Calculated properties

Ga₄Se₃S, isolated sheet
functional: r2SCAN meta-GGA
remark: doubtful
EA: 3.61 eV

Nb3AlC2 (P63/mmc)
functional: SevenNet-l3i5 (machine-learned potential)
volume per atom: 13.7 Å^3/atom

MgI₂, isolated sheet
functional: DFT (PBEsol)
ionisation energy: 6.39 eV

Nb₂TiVSe₈ (C2/m)
functional: WC
magnetization M: 0.18 μB/atom

MgZnSe2 (R-3m), at 0.5 GPa
functional: PET-MAD-S 1.6 (machine-learned potential)
volume per atom: 19.6 Å^3/atom

SnGeC₆ (P4̄2m)
functional: r2SCAN meta-GGA
lowest zone-centre optic mode frequency (negative when imaginary): 212.7 cm^-1

Cs2Ga2Br3Cl3 (Fmm2)
functional: DFT-LDA
harmonic average of the effective mass of holes over crystal directions: 0.479 m0

WMoS₄, isolated sheet
functional: HSE06 hybrid DFT
ionisation energy: 6.21 eV

Na₆MnO₄ (P6₃mc)
functional: HSE06 hybrid DFT
magnetization M: 0.45 μB/atom

Ba₂LaAg₃O₆ (P4/mmm)
functional: DFT (PBEsol)
unit-cell parameter a: 4.093 Å
c lattice constant: 12.35 Å
ρ: 6.689 g/cc
avg. NN distance r_NN: 2.229 Å

rhombohedral In₂O₃, ε_biax = +2.4% in the (0001) plane
functional: DFT (PBE)
remark: without LO-TO splitting
highest phonon wavenumber at q = 0 (without LO–TO splitting): 537 cm^-1
expt.: unstrained In2O3 (R-3c): highest zone-centre phonon = 590.3 cm⁻¹ (powder, room-temperature Raman scattering)

KNa₄AgSb₂ (R3̄m)
functional: r2SCAN meta-GGA
electron band mass: 0.52 m0

MgCd₂SeTe₂ (P3m1)
functional: DFT-LDA
volume per atom: 30.4 Å^3/atom

CsMnI₃ (P6₃/mmc)
functional: DFT-LDA
remark: doubtful: it includes the strain energy of another functional's geometry
ΔE_f: -1.04 eV per atom

Ti2Cl3I3 (Amm2)
functional: DFT-LDA
magnetization M: 0.03 μB/atom

L12 ScIr₃ (Pm3̄m)
functional: DFT (PBE)
volume per atom: 15.3 Å^3/atom

PdAuSn2 (P-3m1)
functional: r2SCAN meta-GGA
ΔE_f: -0.33 eV per atom

YSi₂TaO₈ (I4̄m2)
functional: DFT-LDA
harmonic average of the effective mass of holes over crystal directions: 2.384 m0

SiO2 (Fddd), -0.5% biaxial strain in the (001) plane
functional: DFT (PBEsol)
lowest zone-centre optic mode frequency (negative when imaginary): -38.20 cm^-1
⟨ε_∞⟩: 2.373
zero-frequency electronic refractive index (directional average): 1.541
expt.: unstrained SiO2 (amorphous, fused quartz): refractive index = 1.46 (visible); unstrained SiO2 (α-quartz, P3121): electronic permittivity = 2.4

Zr₂Pt₃Se₁₀ (P3̄m1)
functional: PBE+D3(BJ)
ρ: 7.938 g/cc
avg. NN distance r_NN: 2.586 Å
unit-cell parameter a: 3.747 Å
c lattice constant: 26.79 Å
average of the 6 shortest interatomic distances from the Zr site: 2.691 Å

CrTi₆C₄Al (P6̄m2), ε_biax = +0.5% in the (0001) plane
functional: DFT (PBE)
unit-cell parameter a: 3.074 Å
c lattice constant: 18.48 Å
ρ: 4.548 g/cc
avg. NN distance r_NN: 2.231 Å
shortest bond length from Cr to its first coordination sphere: 2.805 Å
longest Cr–X distance (X = first-shell neighbor): 3.074 Å

Ge₃Si₃N₈ (C2)
functional: HSE06@PBE
theoretical lowest direct band-gap energy E_dir: 4.346 eV

ZnHfO₃ (R3c)
functional: DFT (PBE)
volume per atom: 11.8 Å^3/atom

Co₄Hf₄Si₇ (I4/mmm)
functional: DFT (PBE)
DOS within ~0.4 eV of E_F: 0.465 states/eV per atom